Calculations on NaBiS2 (R-3m) with DFT-HSE06 yield a computed least direct gap of 2.23 eV and a computed band gap with spin-orbit coupling of 1.49 eV. When NaBiS2 (alloy, Fm-3m) is measured, the band gap is 1.4 eV (nanostructure, optical absorption).
Calculations on Zr5C4 (R-3m) with DFT-PBEsol yield a net magnetic moment of 0.00 μB/atom.
Calculations on RbAlTe$_{2}$ (rubidium aluminum telluride) (#140) with an optimally tuned hybrid (PBE-based) yield a tuned share of exact exchange at short range of 39.1 % and a spread of the Wannier function that it's tuned on of 2.99 Å².
Calculations on CaZr4S8 (R-3m) with r2SCAN+rVV10 yield a formation energy of -1.94 eV/atom.
With DD-r2SCANH with spin-orbit coupling, we obtain for tetragonal K2ZnGeS4 (I-4, No. 82) an excess of the least direct gap over the band gap by DD-r2SCANH of 0.00 eV.
Calculations on NaSr$_{2}$Si$_{3}$O$_{8}$(OH) (#2) with DFT-r2SCAN yield a density of 3.37 g/cm³, an energy above competing phases of 16 meV/atom and a cohesive energy of 5.80 eV/atom.
With DFT-r2SCAN, we obtain for Sc$_{4}$GeTe$_{3}$ (#65) a volume of 24.5 Å³/atom.
Calculations on Zr$_{8}$O$_{3}$N$_{2}$ (#12) with DFT-r2SCAN yield a shear modulus of 103 GPa and a Young's modulus of 260 GPa.
Calculations on strontium iodide (SrI$_{2}$) (#61) with DFT-r2SCAN yield a shear modulus of 9 GPa and a Young's modulus of 24 GPa.
With DFT-r2SCAN, we obtain for intermetallic Ag$_{3}$Au$_{3}$In (#176) a volume of 17.9 Å³/atom.
With r2SCAN+rVV10, we obtain for wurtz-stannite Cu$_{2}$MgSiSe$_{4}$ an electrons' distance to the next band at their edge of 0.65 eV, a holes' least distance to the next band, among the states near their edge of 0.12 eV, a hole mass in the lightest direction of 0.40 mₑ, a hole mass in the heaviest direction of 2.76 mₑ, a distance from the holes' edge to the other spin's of 0.00 eV and a holes' distance to the next band at their edge of 0.20 eV.
With r2SCAN+rVV10, we obtain for a (102)-oriented MgAl$_{2}$SiN$_{4}$ surface (#121) a semilocal ionisation energy of 6.12 eV and a semilocal electron affinity of 2.35 eV.
With DFT-r2SCAN, we obtain for Nb3Ge2 (P63/mcm) a formation energy of -0.51 eV/atom.
Calculations on NaRh$_{6}$B$_{4}$ (sodium rhodium boride) (#191) with DFT-r2SCAN yield a volume of 13.7 Å³/atom.
With DFT-r2SCAN, we obtain for a (10$\bar{1}$0)-oriented intermetallic LaPt$_{2}$Al$_{3}$ surface (#191) a surface energy of 1.25 J/m2.
Calculations on Tl$_{2}$Re$_{3}$Se$_{6}$ (thallium rhenium selenide) (#15) with r2SCAN+rVV10 yield a net magnetic moment of 0.00 μB/atom.
Calculations on 1T-lithium titanium disulfide (#164) with DFT-r2SCAN (remark: the magnetic order is undecided) yield a largest atomic moment of 0.67 μB, a magnetisation of 0.16 T, a size of the spin polarisation at Fermi level of 37 % and a lead of parallel spins over the best other order of 2 meV per magnetic atom.
Calculations on Li$_{2}$MnO$_{2}$ (lithium manganese oxide) (#164) with DFT-r2SCAN yield a largest atomic moment of 4.22 μB, a magnetisation of 0.00 T and a lead of parallel spins over the best other order of -32 meV per magnetic atom.
With DFT-r2SCAN, we obtain for a neutral S vacancy in Al4GeS4 (Pa-3) a change of the net moment by a vacancy of 0.00 μB.
With DFT-r2SCAN, we obtain for Hf24Si15Sb (Imm2) a formation energy of -0.82 eV/atom.
With r2SCAN, against HSE06's band edges, we obtain for a Cu substitutional on Mg in magnesium sulfide (MgS) (#216) a defect's donor level, below the conduction-band bottom of 3.83 eV, a defect's acceptor level, above the valence-band top of 2.07 eV, a defect's deepest level, from the nearer band edge of 2.07 eV, a peak of the defect's emission of 2.08 eV and a defect's classical barrier to capture of 2.85 eV.
With DFT-r2SCAN, we obtain for the (11$\bar{1}$) surface of SrYCl$_{5}$ (strontium yttrium chloride) (#15) a surface energy of 0.23 J/m2.
Calculations on Be$_{35}$Sn(CN$_{2}$)$_{36}$ (#121) with DFT-r2SCAN yield a volume of 9.7 Å³/atom.
Calculations on rock-salt scandium monosulfide (#225) with r2SCAN+rVV10 yield a density of 3.65 g/cm³, an energy above competing phases of 14 meV/atom, a cohesive energy of 5.78 eV/atom and a states at Fermi level of 0.50 per eV per atom. In the lab, it shows a density of 3.59 g/cm³ (pycnometry).